[r2SCAN with independent particles and HSE06's gap] Mg3In2Se6 in R3: spread in the absorption edge across light polarizations = 0.35 eV, independent-particle electronic dielectric constant = 5.34, theoretical maximum solar cell efficiency for a film 500 nm thick = 16.2 %, α(589 nm) = 0.51 per μm
[r2SCAN+rVV10, with HSE06's ε∞] Ba₂CoO₃ in No. 71: static dielectric constant = 21.8
[r2SCAN] ordered Mg₀.₅Cd₀.₅Ag in No. 225, (311) slab: surface formation energy = 1.04 J/m^2
[r2SCAN] TiTaSi in No. 70: phonon-limited resistivity at 300 K along the most conductive direction (r2SCAN) = 28.18 μΩ cm
[r2SCAN] Fe₃Ag in No. 221: ρ_calc = 8.51 g cm⁻³, ΔE vs. competing phases = 331 meV atom⁻¹, cohesive energy = 3.89 eV/atom, DOS at EF = 1.08 per eV per atom
[r2SCAN] LiSr₃Tl in No. 63: ρ_calc = 4.07 g cm⁻³, ΔE vs. competing phases = 23 meV atom⁻¹, cohesive energy = 2.05 eV/atom, DOS at EF = 0.67 per eV per atom
[r2SCANh] GaGeO3 in P-31m: calculated min. direct gap = 3.91 eV, ρ_calc = 5.06 g cm⁻³, ΔE vs. competing phases = 62 meV atom⁻¹
[r2SCAN+rVV10] CaBe₂P₂ in No. 164: ρ_calc = 2.50 g cm⁻³, ΔE vs. competing phases = -125 meV atom⁻¹, cohesive energy = 4.29 eV/atom
[r2SCAN] Ni2In-type MnNiSi: maximum on-site magnetic moment = 3.43 Bohr magnetons, saturation magnetic polarisation Js = 0.00 T, magnitude of the spin polarization at the Fermi level = 0.00 %, energy of the lowest non-ferromagnetic order relative to the ferromagnetic state = -21 meV per magnetic atom; vs measured: MnNiSi (phase not stated): saturation moment per atom = 0.837 μB (4.2 K, at 21.6 kOe)
[TASK] gamma-Ge₃N₄: calculated energy difference ΔEg between the smallest direct and fundamental band gaps in TASK = 0.03 eV
[r2SCAN] Y₄HfN₅ in No. 79: ρ_calc = 7.22 g cm⁻³, ΔE vs. competing phases = 12 meV atom⁻¹, cohesive energy = 6.65 eV/atom, DOS at EF = 0.14 per eV per atom
[r2SCAN] spinel MgAl₂S₄, (110) slab (remark: may be polar): surface formation energy = 0.79 J/m^2
[HSE06] ordered Mg₀.₂Hg₀.₈S in No. 82: calculated E_gap = 1.17 eV
[phonons at Γ and the response to a field (r2SCAN+rVV10)] Ca₃(BO₃)P in No. 194: static dielectric constant εs (AMSET input) = 12.9, polar phonon effective energy ħω_eff = 48 meV
[HSE06 with spin-orbit coupling where it matters, averaged at 300 K, over all directions] AcAlO₃ in No. 221, carriers: holes: ⟨mh*⟩ (HSE06) = 1.45 m_0
[r2SCAN] BaRuTeO₆ in No. 149: ρ_calc = 5.53 g cm⁻³, ΔE vs. competing phases = -12 meV atom⁻¹, cohesive energy = 4.78 eV/atom
[MPB, on r2SCAN+rVV10 with the gap of HSE06] In₅As₃S₃ in No. 25: short-wavelength limit of anomalous group-velocity dispersion in a waveguide = 1552 nm
[r2SCAN] CdZn₂Te₃ in No. 9: compression modulus = 47 GPa
[r2SCAN] EuGe2-type SrGe₂, (101̄1) slab: surface formation energy = 0.70 J/m^2
[r2SCAN] Sc₃TaN₄ in No. 166: shear modulus = 167 GPa, Young's modulus = 409 GPa
[r2SCAN] Sr₂Ga₃Sn in No. 69: magnetic moment per atom = 0.00 μB per atom
[r2SCAN+rVV10] Y₃NiSn₃ in No. 44: ρ_calc = 6.44 g cm⁻³, ΔE vs. competing phases = 98 meV atom⁻¹, cohesive energy = 4.77 eV/atom, DOS at EF = 0.73 per eV per atom
[r2SCAN+rVV10] Ca₂AlF₇ in No. 62: lowest optical phonon frequency at Γ = 61 cm^-1, max. Gamma-point phonon frequency (incl. LO/TO splitting) = 713 cm^-1
[HSE06] orthorhombic ZnGeN₂ in No. 33: calculated E_gap = 3.27 eV; vs measured: band gap = 3.2 eV (powder, diffuse reflectance at room temperature)
[HSEsol] ε-In₂S₃ (remark: without LO-TO splitting): maximum zone-center phonon frequency (no LO-TO splitting) = 353 cm^-1; vs measured: In2S3 (beta, I41/amd): highest zone-centre phonon = 368 cm⁻¹ (300 K, Raman)
[r2SCAN] CaCr2O4 in Pnma: shear modulus = 114 GPa, Young's modulus = 287 GPa
[Boltzmann equation in r2SCAN] CdIn₄Sb₄Se in No. 160: fractional contribution of intermode tunnelling to κph at T = 300 K from the phonon Boltzmann equation in r2SCAN = 1.57 %, mean ratio of phonon line width to phonon frequency at 300 K (DFT-BTE, r2SCAN) = 1.66 %
[r2SCAN] CaLaMnTaO₆ in No. 7: maximum on-site magnetic moment = 4.14 Bohr magnetons, saturation magnetic polarisation Js = 0.00 T, energy of the lowest non-ferromagnetic order relative to the ferromagnetic state = -8.7 meV per magnetic atom
[r2SCAN] Sr₁₄Sn₃As₁₂ in No. 146: largest principal value of the r2SCAN BTE lattice thermal conductivity tensor at 300 K = 0.89 W/(m·K)
[r2SCAN+rVV10] PbLu₂Te₄ in No. 10: formation energy from the elements = -1.21 eV/atom
[r2SCAN] CaFe₆Ga₆ in No. 71 (remark: the magnetic order is undecided): magnetic moment per atom = 0.00 μB per atom
[r2SCAN+U] Sr₂CuTeO₆ in No. 87 (remark: without scattering by spins): r2SCAN+U phonon thermal conductivity in the a direction at 300 K from Boltzmann transport theory = 3.10 W/(m·K), lattice thermal conductivity along the b axis at 300 K (BTE, r2SCAN+U) = 3.10 W/(m·K), phonon thermal conductivity in the c direction at 300 K from the BTE with r2SCAN+U force constants = 2.44 W/(m·K), largest principal value of the r2SCAN+U BTE lattice thermal conductivity tensor at 300 K = 3.10 W/(m·K), average κL at 300 K without isotope scattering (r2SCAN+U, phonon BTE) = 2.89 W/(m·K)